Computed values

According to PBEsol, Cu5PtNi5W (Cm, monoclinic) has a mean atomic volume of 11.6 Å³ per atom.
According to PET-OMat-S (machine-learned potential), Cr2MoNbC2 (P4mm, tetragonal) has a mean atomic volume of 11.4 Å³ per atom.
At the SevenNet-l3i5 (machine-learned potential) level, Pb2MgS2Se (P-3m1, trigonal) shows a mean atomic volume of 24.9 Å³ per atom.
At the PET-MAD-S 1.6 (machine-learned potential) level, TiCaF6 (C2/m, monoclinic) shows a mean atomic volume of 17.5 Å³ per atom. When TiCaF6 (R-3m) is measured, the volume is 16.99 Å³/atom (diffraction).